First-principles data

Calculations on La8Bi3I8 in P-3m1 with r2SCAN meta-GGA yield a maximum local moment m_max of 0.34 Bohr magnetons, a saturation magnetisation μ_0M_s of 0.03 T, an unsigned degree of spin polarisation at E_F of 12 % and an energy change from FM to the most stable non-FM ordering of 0.0 meV per magnetic atom. With r2SCAN meta-GGA, we obtain for full-Heusler GaZrCo2 in #225 a maximum local moment m_max of 1.29 Bohr magnetons, a saturation magnetisation μ_0M_s of 0.00 T, an unsigned degree of spin polarisation at E_F of 0.0 % and an energy change from FM to the most stable non-FM ordering of -71 meV per magnetic atom. With r2SCAN+U+rVV10, we obtain for TiFeO3Br in #25 a maximum local moment m_max of 3.80 Bohr magnetons, a saturation magnetisation μ_0M_s of 0.00 T and an energy change from FM to the most stable non-FM ordering of -113 meV per magnetic atom. With r2SCAN meta-GGA, we obtain for IrCr2V3Si2 in #25 a maximum local moment m_max of 1.72 Bohr magnetons, a saturation magnetisation μ_0M_s of 0.00 T, an unsigned degree of spin polarisation at E_F of 0.0 % and an energy change from FM to the most stable non-FM ordering of -62 meV per magnetic atom. Calculations on HfCoGe in Pnma with r2SCAN meta-GGA yield a maximum local moment m_max of 1.01 Bohr magnetons, a saturation magnetisation μ_0M_s of 0.24 T, an unsigned degree of spin polarisation at E_F of 18 % and an energy change from FM to the most stable non-FM ordering of 9 meV per magnetic atom. With r2SCAN meta-GGA, we obtain for Hg2NiMn2 in #139 (remark: the magnetic order is undecided) a maximum local moment m_max of 4.00 Bohr magnetons, a saturation magnetisation μ_0M_s of 1.26 T, an unsigned degree of spin polarisation at E_F of 38 % and an energy change from FM to the most stable non-FM ordering of 0.5 meV per magnetic atom. Calculations on manganese tellurite in #161 with r2SCAN+rVV10 yield a maximum local moment m_max of 4.12 Bohr magnetons, a saturation magnetisation μ_0M_s of 0.00 T and an energy change from FM to the most stable non-FM ordering of -28 meV per magnetic atom. With r2SCAN+U, we obtain for Mn4KO8 in #12 (remark: the magnetic order is undecided) a maximum local moment m_max of 3.32 Bohr magnetons, a saturation magnetisation μ_0M_s of 0.31 T and an energy change from FM to the most stable non-FM ordering of -6 meV per magnetic atom. With r2SCAN+U, we obtain for Ba2MnO4F2·H2O in #113 (remark: the magnetic order is undecided) a maximum local moment m_max of 0.84 Bohr magnetons, a saturation magnetisation μ_0M_s of 0.00 T and an energy change from FM to the most stable non-FM ordering of -1 meV per magnetic atom. With DFT (PBE), we obtain for AuPtPu in #74 a maximum local moment m_max of 5.28 Bohr magnetons, a saturation magnetisation μ_0M_s of 1.11 T, an unsigned degree of spin polarisation at E_F of 92 % and an energy change from FM to the most stable non-FM ordering of 11 meV per magnetic atom. With r2SCAN+U+rVV10, we obtain for MnRbO2 in #14 (remark: the magnetic order is undecided) a maximum local moment m_max of 3.43 Bohr magnetons, a saturation magnetisation μ_0M_s of 0.86 T and an energy change from FM to the most stable non-FM ordering of 0.0 meV per magnetic atom. With r2SCAN+U, we obtain for MnNi3O4 in #221 a maximum local moment m_max of 4.16 Bohr magnetons, a saturation magnetisation μ_0M_s of 0.00 T and an energy change from FM to the most stable non-FM ordering of -84 meV per magnetic atom. With r2SCAN+U, we obtain for 6H-FeBaO3 a maximum local moment m_max of 3.80 Bohr magnetons, a saturation magnetisation μ_0M_s of 0.00 T, an unsigned degree of spin polarisation at E_F of 0.0 % and an energy change from FM to the most stable non-FM ordering of -7 meV per magnetic atom. Measurements on FeBaO3 (cubic perovskite, Pm-3m) find a saturation moment per atom of 0.7 μB (powder, in a saturating field, magnetisation). With r2SCAN meta-GGA, we obtain for Mn2VReO6 in P21/c a maximum local moment m_max of 4.05 Bohr magnetons, a saturation magnetisation μ_0M_s of 0.68 T, an unsigned degree of spin polarisation at E_F of 100 % and an energy change from FM to the most stable non-FM ordering of 8.4 meV per magnetic atom. With r2SCAN+rVV10, we obtain for Fe2Mn5Cd2S10 in #5 a maximum local moment m_max of 4.14 Bohr magnetons, a saturation magnetisation μ_0M_s of 0.00 T and an energy change from FM to the most stable non-FM ordering of -267 meV per magnetic atom. Calculations on β′-lithium nickel phosphate with r2SCAN meta-GGA yield a maximum local moment m_max of 1.68 Bohr magnetons, a saturation magnetisation μ_0M_s of 0.00 T and an energy change from FM to the most stable non-FM ordering of -11 meV per magnetic atom. In experiments on LiNiPO4 (Pnma), the ordered moment is 2.2 μB (for Ni, give or take 0.2, at 5 K, by neutron diffraction, on a single crystal).